Computed values

crystal  space group  functional  remark  atomic volume [Å³/atom]  experimental value
tetragonal CoNi2Zn  I4/mmm  r2SCAN+rVV10  -  11.1  -
chalcopyrite CuGaSe2  I-42d  GGA-PBEsol  -  21.7  volume = 21.76 Å³/atom (293 K, diffraction)
monoclinic MgCd4S3Se2  Cm  PET-OMAD-S (machine-learned potential)  -  25.7  -
BaAs3  C2/m  GGA-PBEsol  -  26.6  -
trigonal Ca6Sn2O  P-3m1  GGA-PBEsol  -  25.6  -
rhombohedral NbWPtAl3  R3m  MACE-MPA-0 (machine-learned potential)  -  14.9  -
monoclinic RuCo2Ni2  C2/m  SevenNet-l3i5 (machine-learned potential)  -  11.4  -
monoclinic Au3Ag8  C2/m  r²SCAN  -  17.3  -
monoclinic Zr5TiN  Cm  GGA-PBEsol  -  19.1  -
hexagonal Ti2PtCuAl2  P-6m2  EAM (force field)  -  16.0  -
orthorhombic MgHfN2  Fdd2  r²SCAN  -  14.0  -
rhombohedral YGaO3  R-3c  LDA  -  10.7  -
tetragonal CaNi4Sb2  I4/mcm  r²SCAN  -  16.2  -
monoclinic CsKLaBiSe4  P2/m  GGA-PBEsol  -  32.8  -
monoclinic Sr4AsPClBr  P2/m  LDA  -  29.2  -
monoclinic Li4Bi4Se3S  Cm  r²SCAN  -  26.7  -
monoclinic LiHf2N3  C2/m  r²SCAN  -  11.4  -
monoclinic ZrTiMo2C4  C2/m  LDA  -  10.5  -
Ca3CuN2O  P4/mmm  GGA-PBEsol  -  14.5  -
monoclinic Ta2CS2  C2/m  HSE06+D3(BJ)  -  15.0  -
orthorhombic SiO2  Ibam  MACE-MPA-0 (machine-learned potential)  -  13.8  SiO2 (P3221): volume = 12.54 Å³/atom (diffraction)
triclinic Al3Ga2NP4  P1  MACE-MPA-0+D3(BJ) (machine-learned potential)  -  17.8  -
tetragonal LaNi4Si2  I4/mcm  PET-OMat-S (machine-learned potential)  -  14.2  -
tetragonal Ir4Ni  I4/m  PET-OMat-S (machine-learned potential)  -  13.9  -
cubic Fr2KAlCl6  Fm-3m  r²SCAN  -  30.6  -
Ru2NiAl3  P4/mmm  r²SCAN  -  12.8  -
tetragonal RhCoP  P4/nmm  r²SCAN  -  11.8  -
tetragonal CeSi2  I41/amd  GGA-PBEsol  -  19.2  -
orthorhombic AtCl3  Cmc21  r2SCAN+D3(BJ)  doubtful: it relaxed to a cell whose proportions differ from the given one's by over 8%  31.6  -
monoclinic Tl2ZrBr6  C2/m  optB88-vdW  -  32.7  -
orthorhombic ZnGeSbP  I212121  r²SCAN  -  23.9  -
orthorhombic AgInHfS3  Cmcm  GGA-PBEsol  -  22.4  -